Simulation summary

* Ti2Zn intermetallic (P-62m), same cell size and shape as Ti2Al: r²SCAN resistivity times mean free path, ρλ (along c) 14.75 10⁻¹⁶ Ω m²
* AsF3 (Pna21), at 4.5 GPa: rVV10 volume 12.9 Å³ per atom
* nickel tungstate (P2/c), ε_biax = +1.5% in the (010) plane, all other strains zero: r²SCAN+rVV10 (remark: not the ground state) largest spin moment on one atom 1.686 μB, energy relative to the unstrained cell 6.084 meV/atom, mean in-plane stress, positive in tension 5.959 GPa [expt.: NiWO4 (P2/c): ordered moment 2.25 μB (for Ni, by neutron diffraction, on a single crystal)]
* BaO4Br2 (Ccce): r²SCAN+D3(BJ) energy of formation -0.95 eV per atom
* IrCu2Ga intermetallic (P4/mmm): BLYP calculated band gap 0.00 eV
* scheelite zirconium germanate, (001) in-plane biaxial strain of -1.5%: r²SCAN calculated band gap 4.73 eV
* SrBrCl (P4/mmm), m/n superlattice, m = 2, n = 2: PBEsol mean lattice thermal conductivity at 300 K 1.454 W/(m K), lattice thermal conductivity across the c axis at 300 K 1.559 W/(m K), lattice thermal conductivity along the c axis at 300 K 1.244 W/(m K), mean lattice thermal conductivity at 300 K with a single isotope of each element 1.457 W/(m K)
* Hg2BeSeTe2 (Imm2), under 3 GPa: OFR2 calculated smallest direct gap 0.147 eV
* gallium phosphide: DSH+SOC calculated band gap 2.33 eV [expt.: band gap 2.26 eV (approximate)]
* InAl4N2P3 (R3m), (10-10) in-plane biaxial strain of +3%: BLYP volume 19.0 Å³ per atom
* TaNbWRu intermetallic (P4mm): OFR2 density of states within about 0.2 eV of the Fermi level 0.440 states/eV per atom, mean Fermi velocity 3.785 10⁵ m/s
* SrZn4Pd intermetallic (P-6m2): SevenNet-l3i5 (machine-learned potential) energy of formation -0.41 eV per atom